GaAlB2P4 (space group P3m1) / HSE12 / calculated E_g^dir 1.702 eV
RbK2Cu3P2 (space group R-3m), +0.75% uniaxial strain along [11-20] / PBE0 / calculated E_g^dir 2.814 eV / E(ε) − E(0) 0.111 meV atom⁻¹ / σ_uniaxial (tensile > 0) 0.194 GPa
chalcopyrite zinc tin antimonide, biaxially strained by -1% in the (110) plane / HSEsol+SOC / calculated E_g^dir 0.385 eV / E(ε) − E(0) 2.067 meV atom⁻¹ / mean biaxial stress (tension positive) -1.084 GPa; vs measured: unstrained ZnSnSb2 (chalcopyrite, I-42d): band gap 0.4 eV
CdI2 (space group R-3m) / rVV10 / calculated E_g^dir 2.057 eV; vs measured: CdI2 (P63mc): smallest direct gap 3.8 eV (at an unstated temperature, by optical reflectivity, on a single crystal)
hexagonal lanthanum oxide, uniaxially strained by +1% along [11-20] / PBE0@PBE / calculated E_g^dir 6.564 eV; vs measured: La2O3 (C-form, Ia-3): optical gap 5.6 eV (film, onset of strong absorption, UV absorption edge)
Cu2HPTe4 (space group P1) / DFT-HSE06 (remark: doubtful) / calculated E_g^dir 0.450 eV
yttrium silver selenide (YAgSe2) (space group C2/m), biaxially strained by +3% in the (100) plane / DFT (LDA) / calculated E_g^dir 1.592 eV
C6H8Al2O4 (space group P-1), uniaxial [001] strain of +2%, laterally clamped / HSE06+D3(BJ) / calculated E_g^dir 4.401 eV / directional harmonic mean hole mass ⟨1/m_h*⟩⁻¹ 1.173 mₑ
GeSi4C5 (space group P3m1), on the lattice of SnSi4C5 / HSE12 / calculated E_g^dir 4.281 eV
C10H12N4O5S (space group P1) / HISS / calculated E_g^dir 4.778 eV
Mg2CdHg4Te7 (space group R3m) / AM05 / calculated E_g^dir 0.177 eV
Al1 Sb1 Se1 Zn1 (space group R3m) / DFT-HSE06 / calculated E_g^dir 0.954 eV / directional harmonic mean hole mass ⟨1/m_h*⟩⁻¹ 0.226 mₑ
N2 Te1 Zr2 (space group Immm) / M11-L / calculated E_g^dir 1.044 eV
xenon (space group P63/mmc), under 1.5 GPa pressure / PBE0 / calculated E_g^dir 8.142 eV; vs measured: Xe (Fm-3m) at ambient pressure: band gap 9.3 eV (6 K, Wannier fit to the exciton series in reflectivity)
C5H6N2O5 (space group P-1), at 6 GPa / GW (G0W0 from r2SCAN) / calculated E_g^dir 4.732 eV
F6 Sr1 Te1 (space group C2/m) / HSE12 / calculated E_g^dir 6.062 eV
C5H8Cl8Ta2O5 (space group P21/c) / MGGAC / calculated E_g^dir 3.444 eV
C6H11NO5 (space group P1), under 4 GPa pressure / HSE06+D3 / calculated E_g^dir 6.522 eV
Hf2SnGeO8 (space group Cmmm), on the lattice of Hf2TiGeO8 / DFT-PBEsol / calculated E_g^dir 2.208 eV
demicheleite-(Br) (bismuth sulfobromide) / r2SCAN+D4 / calculated E_g^dir 2.373 eV; vs measured: BiSBr (Pnma): smallest direct gap 2.03 eV (film, photothermal deflection spectroscopy)
9R-barium metasilicate / DFT-r2SCAN / calculated E_g^dir 4.575 eV
cadmium indium sulfide (space group R-3m) / SCAN0 / calculated E_g^dir 2.763 eV; vs measured: CdIn2S4 (phase not stated): smallest direct gap 2.65 eV (77 K, photovoltaic effect)
zinc lead selenide (Zn2PbSe4) (space group I-42m) / ωB97X (remark: doubtful) / calculated E_g^dir 5.292 eV
cesium indium bismuth iodide (Cs2InBiI6) (space group Fm-3m) / DFT-HSE06 / calculated E_g^dir 0.689 eV
Cu1 Ga1 O1 S1 (space group R3m) / DFT-HSE06 / calculated E_g^dir 1.248 eV
Ge1 Se4 Sn2 Zn1 (space group Pm) / DFT-HSE06 / calculated E_g^dir 0.681 eV
Rb4Mg2SnSi (space group Amm2), on the lattice of Cs4Mg2SnSi / GW (G0W0 from r2SCAN) / calculated E_g^dir 0.608 eV
cesium lead indium chloride (CsPbInCl6) (space group P312), biaxially strained by +1.5% in the (0001) plane / DFT-PBEsol / calculated E_g^dir 3.593 eV
indium telluride (In7Te10) (space group R32), under 6 GPa pressure / DFT-r2SCAN / calculated E_g^dir 1.284 eV
K2 O7 Pb1 Si2 Sr1 (space group P3), constrained to the K2SrPbGe2O7 lattice / DFT-r2SCAN / calculated E_g^dir 3.805 eV
As3 Ga4 In1 Sb2 (space group Imm2) / DFT-HSE06 / calculated E_g^dir 0.428 eV
C2 K1 O2 Rb1 (space group Cmcm), uniaxial [010] strain of +3%, laterally clamped / DFT-r2SCAN / calculated E_g^dir 2.666 eV